Computed values

WC+SOC gives NiAu in Pm-3m a calculated energy band gap of 0.0 eV. Stillinger-Weber (force field) predicts that Zn3HgCdSe5 in R3m has a bulk modulus of 61 GPa. PBEsol+SOC predicts that CoIr2Fe in Pmmn has a D(E) averaged from about 0.2 eV below to about 0.2 eV above E_F of 1.260 states/eV per atom, a maximum local spin moment of 1.899 μ_B and a largest orbital moment magnitude on any atom of 0.097 μ_B. MACE-MPA-0 (machine-learned potential) predicts that MnBa2TeO6 in P4/mmm has a bulk modulus of 98 GPa. OFR2 predicts that B19 PdTi in Pmma has a cell volume per atom of 15 Å³/atom. In experiments on PdTi (Pm-3m), the volume is 16.08 Å³/atom (diffraction). HSE gives monteponite (CdO) a calculated smallest valence-to-conduction band gap at the same k-point of 2.264 eV. Measurements on it find a smallest direct gap of 2.2 eV. r²SCAN-L predicts that Pd8Mn in I4/mmm (nonmagnetic calculation) has a D(E) averaged from about 0.4 eV below to about 0.4 eV above E_F of 1.740 states/eV per atom. GW (G0W0 from r²SCAN) predicts that Li2PbNb2O7 in I4/mmm has a calculated energy band gap of 3.0 eV. vdW-DF-cx gives SnCaBr4 in C2/m a calculated smallest valence-to-conduction band gap at the same k-point of 2.676 eV. r²SCAN gives SrMg6Al2 in P4/mmm (-0.75% biaxial strain in the (001) plane) a lattice strain Δd/d_0 of the (001) planes of 0.728 %. HSE06+D3 gives LiNCO in Cmcm a calculated smallest valence-to-conduction band gap at the same k-point of 7.035 eV. DFT-LDA predicts that Cu2Ni2NbTi in P-3m1 (fixed TiNbNi2Zn2 cell) has a D(E) averaged from about 0.2 eV below to about 0.2 eV above E_F of 0.972 states/eV per atom. LAK gives SnGe3 in P3m1 (remark: doubtful: it includes the strain energy of another functional's geometry) an E_f of 0.1 eV/atom. r²SCAN gives Nb2BaO6 in Pmma ((001)-plane biaxial strain: +2.4%, cell clamped out of plane) a mean nearest-neighbour distance of 2.071 angstrom, a shortest Ba–neighbor distance in the first coordination shell of 2.848 angstrom and a longest Ba–X distance (X = first-shell neighbor) of 2.964 angstrom. PET-OMat-S (machine-learned potential) predicts that Mn2YbGe2 in I4/mmm (under biaxial strain of +0.8% in the (001) plane) (remark: not the ground state) has a strain energy of 1.279 meV/atom and an average in-plane stress (σ_xx + σ_yy)/2 (tensile > 0) of 1.538 GPa. GGA-PBEsol gives Zn5AgIr2 in I4/mmm a cell volume per atom of 14 Å³/atom. r²SCAN+D3(BJ)-ATM predicts that C2HgN2Se2 in P21/c has a cell volume per atom of 21 Å³/atom. MGGAC predicts that δ2-MoN (shear strain of +5.4% between the [11-20] and [1-100] directions) has a D(E) averaged from about 0.2 eV below to about 0.2 eV above E_F of 0.478 states/eV per atom and an average electron speed at the Fermi level of 6.770 10⁵ m/s. r²SCAN gives TaSnTiSe6 in P3m1 a D(E) averaged from about 0.2 eV below to about 0.2 eV above E_F of 0.329 states/eV per atom. GGA-PBEsol predicts that Ga2CuPS2 in I-4m2 has a min. optical phonon freq. at Γ (imag. as negative) of 77.35 cm⁻¹. OFR2 predicts that MoSi2 in Cmcm (fixed TiSi2 cell) has a D(E) averaged from about 0.2 eV below to about 0.2 eV above E_F of 0.668 states/eV per atom. r²SCAN gives SnCdCs2TeSe3 in P21 an E_f of -1.0 eV/atom. r²SCAN predicts that InBr2I in P63/mmc (on the lattice of TlBr2I) has a calculated energy band gap of 1.5 eV. LAK gives GaZnNi4Hf2 in P-3m1 a reflectivity at 589 nm of 46.46 %, an index of refraction at 589 nm of 2.568, an imaginary refractive index (589 nm) of 2.541, an index of refraction at 193 nm of 1.472 and an imaginary refractive index (193 nm) of 2.236. SevenNet-l3i5 (machine-learned potential) gives Ag3CuSn2 in Amm2 (remark: without LO-TO splitting) a highest optical phonon frequency at Γ of 135 cm⁻¹. MACE-MPA-0 (machine-learned potential) gives Fe3Mn2Ni5 in P3m1 a Hill-averaged shear modulus G_H of 77.39 GPa, an aggregate Young's modulus Y (VRH) of 202.1 GPa, a c11 of 283.2 GPa, a c12 of 133.7 GPa, a c13 of 95.41 GPa and a c33 of 346.9 GPa. AM05 predicts that Ag5Zn3 in P2/m has a calculated energy band gap of 0.0 eV. HSE12s predicts that C10H14N4O3 in P-1 (remark: doubtful) has a harmonic average of the effective mass of holes over crystal directions of 6.080 m_0. DFT-LDA gives B7NSb6 in I-4m2 (remark: doubtful: it includes the strain energy of another functional's geometry) an E_f of 0.5 eV/atom. GGA-PBEsol predicts that Fe3Mn5 in Cmmm (remark: doubtful) has a transverse sound velocity v_t of the polycrystalline aggregate of 4.153 km/s and a Debye temperature from elastic constants of 626.8 K. PET-OMat-S (machine-learned potential) gives FeKO3 in Pm-3m (remark: without LO-TO splitting) a highest optical phonon frequency at Γ of 445 cm⁻¹. PET-MAD-S 1.6 (machine-learned potential) predicts that ZnCaSSe in R3m (remark: doubtful: the cell is unstable against strain in DFT) has a c11 of 60.50 GPa, a c12 of 37.60 GPa, a c13 of 34.71 GPa, a c33 of 88.95 GPa and a c44 of -19.52 GPa.